We ran r²SCAN on Sr2Pb3 in P4/mbm and found that its net magnetic moment μ is 0.00 μB per atom.
We ran r²SCAN on AgPdO3 in Cmmm and found that its atomic volume is 11.8 A^3/atom.
When Na2HgO2 in I4/mmm is calculated with r²SCAN, the optical dielectric constant calculated with r2SCAN is 3.45.
When NaYTe2 in R-3m is calculated with r²SCAN, the density is 4.80 g/cm³, the signed distance to the hull of all other phases (positive above) is -103 meV/atom and the cohesive energy (E_coh) is 4.02 eV atom⁻¹.
We ran r²SCAN on CaU2TeO10 in P1 and found that its atomic volume is 15.4 A^3/atom.
When NiPdF4 in P-421m is calculated with r²SCAN, the atomic volume is 12.5 A^3/atom.
When Cs3Sn2Cl7 in Fmm2 is calculated with r2SCAN+rVV10, the net magnetic moment μ is 0.00 μB per atom.
When UPS in I4/mmm is calculated with r2SCAN+rVV10 (remark: the magnetic order is undecided), the net magnetic moment μ is 0.80 μB per atom. In the lab, UPS (P4/nmm) shows a saturation moment per atom of 0.3433 μB (single crystal, 20 K, vibrating-sample magnetometry).
When RbBaHfTaO6 in F-43m is calculated with r²SCAN, the density is 8.11 g/cm³, the signed distance to the hull of all other phases (positive above) is 11 meV/atom and the cohesive energy (E_coh) is 6.68 eV atom⁻¹.
We ran r2SCAN+rVV10 on CsTl4ClF4 in P-1 and found that its calculated bandgap is 3.08 eV.
We ran r2SCAN+U on Li4NiFe3O8 in Cm and found that its E_form is -1.78 eV atom⁻¹.
When BaZnTl in P63/mmc is calculated with r²SCAN, the net magnetic moment μ is 0.00 μB per atom.
We ran r2SCAN+rVV10 on the (010) surface of Pb2O3 in Pmn21 and found that its semilocal ionization energy is 5.14 eV and its EA (semi-local DFT) is 3.82 eV.
We ran r2SCAN+D3 on CuI in P3m1 and found that its net magnetic moment μ is 0.00 μB per atom.
We ran r2SCAN+D4 on GeAs in R3m and found that its atomic volume is 23.0 A^3/atom.
We ran r²SCAN on chalcopyrite CuFeS2 and found that its largest atomic magnetic moment is 3.36 Bohr magnetons and its μ_0M_s is 0.00 T. In experiments on it, the ordered moment is 3.85 μB (chalcopyrite, tetragonal, for Fe, powder neutron diffraction).